Simulation summary

Compound & Space group & System & Method & Result & measured \\
\hline
TaCo$_3$ & Fmmm, #69 & - & DFT-r2SCAN & V/N 12.1 A^3/atom & TaCo3 (Pm-3m): volume 12.36 Å³/atom (diffraction) \\
Rb2TlPO4 & Imm2 & - & DD-r2SCANH & calculated electronic band gap 6.69 eV & - \\
ScBiO4 & Cmmm & - & DFT-r2SCAN & V/N 13.0 A^3/atom & - \\
lanthanum aluminate & R$\bar{3}$, #148 & - & optPBE-vdW & V/N 12.8 A^3/atom & LaAlO3 (Pm-3m): volume 11.08 Å³/atom (diffraction) \\
Ag$_3$SO$_4$F & P$\bar{4}$3m, #215 & 16 GPa & DFT-PBEsol & frequency of the lowest Γ-point optical mode (negative values denote imaginary frequencies) -67.11 cm^-1 & - \\
In$_2$Sc$_2$AlN$_5$ & R3m, #160 & constrained to the Y$_2$Sc$_2$AlN$_5$ lattice & PET-OMat-S (machine-learned potential) & frequency of the lowest Γ-point optical mode (negative values denote imaginary frequencies) 75.40 cm^-1 & - \\
LiCaCO$_3$F & P$\bar{6}$m2, #187 & - & GW (G0W0@r2SCAN) & calculated direct gap E$_g$,dir 6.796 eV & - \\
In$_3$SnGe$_2$Sb$_3$ & R3, #146 & - & DFT-r2SCAN & ΔH$_f$ 0.05 eV per atom & - \\
Sr$_2$Cu$_2$TiSe$_5$ & C2/m, #12 & - & MACE-MPA-0 (machine-learned potential) & ΔH$_f$ -1.18 eV per atom & - \\
Ti$_3$Zn$_2$Sn & P4/mmm, #123 & constrained to the Ti$_3$Zn$_2$Ga lattice & r2SCAN+SOC & electronic DOS in a window of about ±0.2 eV centered on the Fermi energy 0.781 states/eV per atom & - \\
ScAgSe$_2$ & R3m, #160 & - & LDA+SOC & calculated electronic band gap 0.59 eV & - \\
InGa$_3$AlN$_5$ & R3m, #160 & - & DFT-r2SCAN & directional harmonic mean hole mass ⟨1/m$_h$*⟩⁻¹ 0.557 m_0 & - \\
Cs$_2$PbS$_2$O$_8$ & R$\bar{3}$m, #166 & - & DFT-PBEsol & ΔH$_f$ -1.76 eV per atom & - \\
Y$_3$InN & Pm$\bar{3}$m, #221 & +1.5% isotropic strain within the (001) plane & DFT-PBEsol & frequency of the lowest Γ-point optical mode (negative values denote imaginary frequencies) 107.6 cm^-1; phonon contribution to the basal-plane electrical resistivity at 300 K 24.25 μΩ-cm; ρ$_{ph}$(300 K) along c 24.57 μΩ-cm; electron-phonon coupling strength λ 0.203; mean free path of electrons at 300 K 10.13 nm & - \\
NbWAu$_8$ & Cmmm, #65 & - & DFT-PBEsol & V/N 16.8 A^3/atom & - \\
MgHf$_2$C & R3m, #160 & - & DFT-r2SCAN & electronic DOS in a window of about ±0.2 eV centered on the Fermi energy 0.591 states/eV per atom; mean Fermi velocity ⟨v$_F$⟩ 3.730 10⁵ m/s; ħω_p (directional average) 3.947 eV; unscreened plasma energy in the basal plane 4.509 eV; free-carrier plasma energy in the c direction 2.466 eV; orientationally averaged ρλ figure of merit 15.47 10⁻¹⁶ Ω m² & - \\